At the r²SCAN level, Co3RhBi4 (P-3m1, trigonal) shows a shear modulus of 40 GPa and a Young's modulus of 104 GPa. According to r²SCAN, ScCrO2 (P2/c, monoclinic) has a shear modulus of 62 GPa and a Young's modulus of 163 GPa. According to r²SCAN+rVV10, RhPtInSb (Pmn21, orthorhombic) has a shear modulus of 43 GPa and a Young's modulus of 115 GPa. According to r²SCAN, CeBN (Cmcm, orthorhombic) has a shear modulus of 116 GPa and a Young's modulus of 279 GPa. At the r²SCAN+U+rVV10 level, K2Fe2Cl7 (Imma, orthorhombic) shows a shear modulus of 16 GPa and a Young's modulus of 42 GPa. At the r²SCAN level, YZrNi2Si2 (P-6m2, hexagonal) shows a shear modulus of 80 GPa and a Young's modulus of 201 GPa. At the PBEsol level, V2Mn2C3 (R-3m, rhombohedral) shows a shear modulus of 108 GPa and a Young's modulus of 286 GPa. At the r²SCAN level, MnFeSi (Pnma) shows a shear modulus of 83 GPa and a Young's modulus of 214 GPa. According to r²SCAN, molybdenum mononitride (MoN) (P63/mmc, hexagonal) has a shear modulus of 225 GPa and a Young's modulus of 563 GPa. Measurements on MoN (P63mc) find a shear modulus of 190 GPa (ultrasonic sound velocities). At the r²SCAN level, VMn2Co3B3 (Pmma) shows a shear modulus of 166 GPa and a Young's modulus of 406 GPa. At the r²SCAN level, Y6Fe2Ga (Immm, orthorhombic) shows a shear modulus of 29 GPa and a Young's modulus of 75 GPa. At the r²SCAN level, Pd3B (Pnma, orthorhombic) shows a shear modulus of 56 GPa and a Young's modulus of 154 GPa. At the r²SCAN level, Nb3Zn (Pm-3n) shows a shear modulus of 54 GPa and a Young's modulus of 146 GPa. According to r²SCAN, Zr9CoPd8CuPb9 (I-4m2, tetragonal) has a shear modulus of 50 GPa and a Young's modulus of 131 GPa. At the r²SCAN level, PtO(OH)2 (P212121) shows a shear modulus of 49 GPa and a Young's modulus of 123 GPa. According to PBEsol, NbVN2 (P63/mmc, hexagonal) has a shear modulus of 181 GPa and a Young's modulus of 456 GPa. According to r²SCAN+rVV10, CaPb2SnPo2Te2 (Pmmm, orthorhombic) has a shear modulus of 25 GPa and a Young's modulus of 63 GPa. At the r²SCAN+rVV10 level, Mg2CdBi2 (P2/m, monoclinic) shows a shear modulus of 16 GPa and a Young's modulus of 43 GPa. At the r²SCAN level, TaNb3Mn8AlSn3 (Pm-3m, cubic) shows a shear modulus of 52 GPa and a Young's modulus of 136 GPa. According to r²SCAN+U, Cu2Cr2GeO6 (C2/m) has a shear modulus of 49 GPa and a Young's modulus of 131 GPa. At the r²SCAN level, ordered Zr0.5Ti0.5CrGe (P21/m, monoclinic) shows a shear modulus of 78 GPa and a Young's modulus of 193 GPa. At the r²SCAN level, NaCdAs (P4/nmm, tetragonal) shows a shear modulus of 19 GPa and a Young's modulus of 49 GPa. At the r²SCAN level, Fe5Si3 (I4/mcm, tetragonal) shows a shear modulus of 108 GPa and a Young's modulus of 273 GPa. Experimentally, Fe5Si3 (P63/mcm) has a Young's modulus of 225 GPa (polycrystal, 273 K, flexural resonance). At the r²SCAN+rVV10 level, Y2SnSe4 (R-3m) shows a shear modulus of 17 GPa and a Young's modulus of 45 GPa.